{"formula": "ordered ZrAuAl₀.₂₅Ga₀.₇₅", "sg": "P4̄3m, No. 215", "case": "uniaxial strain ∥ [001]: +2%", "xc": "r2SCAN", "cell volume per atom [Å³/atom]": 21}
{"formula": "rutile tantalum dioxide", "sg": "P4₂/mnm, No. 136", "case": "uniaxial strain ∥ [100]: +0.75%", "xc": "PET-MAD-S 1.6 (machine-learned potential)", "cell volume per atom [Å³/atom]": 12, "measured": "unstrained TaO2 (I41/a): volume = 11.31 Å³/atom (diffraction)"}
{"formula": "B₅Al₃PSb₇", "sg": "Pmm2, No. 25", "case": "uniaxial strain ∥ [100]: -2.4%", "xc": "MACE-MPA-0 (machine-learned potential)", "cell volume per atom [Å³/atom]": 21}
{"formula": "Au₃LiNa₂C₆", "sg": "R32, No. 155", "xc": "HSE06", "cell volume per atom [Å³/atom]": 20}
{"formula": "Sn4PbSi3", "sg": "Amm2", "xc": "r2SCAN", "cell volume per atom [Å³/atom]": 30}
{"formula": "Pt₂TiSSe₅", "sg": "P3m1, No. 156", "xc": "r2SCAN+rVV10", "cell volume per atom [Å³/atom]": 22}
{"formula": "PbCa₂Ba", "sg": "Cmcm, No. 63", "xc": "PBEsol", "cell volume per atom [Å³/atom]": 39}
{"formula": "ordered Cd₀.₂₅Mg₀.₇₅S", "sg": "Pmm2, No. 25", "xc": "LDA", "cell volume per atom [Å³/atom]": 22}